orthorhombic HfZrO4 (Pmmn) by PET-OMat-S+D3(BJ) (machine-learned potential) → volume 11 A^3/atom
trigonal LiAgB2Si2 (P-3m1), at 3 GPa by PBE → volume 13 A^3/atom
trigonal VSn4S9Se (P3m1) by LDA → volume 21 A^3/atom
NbS2Cl2 (C2/m), -1.6% uniaxial strain along [100] by PBE+D3(BJ) → volume 21 A^3/atom [lab value: unstrained NbS2Cl2 (C2/m): volume = 21.75 Å³/atom (diffraction)]
wurtzite MgO by PET-OMat-S (machine-learned potential) → volume 12 A^3/atom [lab value: MgO (Fm-3m): volume = 9.34 Å³/atom (diffraction)]
monoclinic GaAl3 (C2/m), +1.5% biaxial strain in the (001) plane by PET-OMAD-S (machine-learned potential) → volume 17 A^3/atom
LiTi2O4 spinel by GFN1-xTB (tight binding) → volume 8 A^3/atom [lab value: volume = 10.55 Å³/atom (diffraction)]
trigonal GaIn2As2Sb (P3m1) by r²SCAN → volume 29 A^3/atom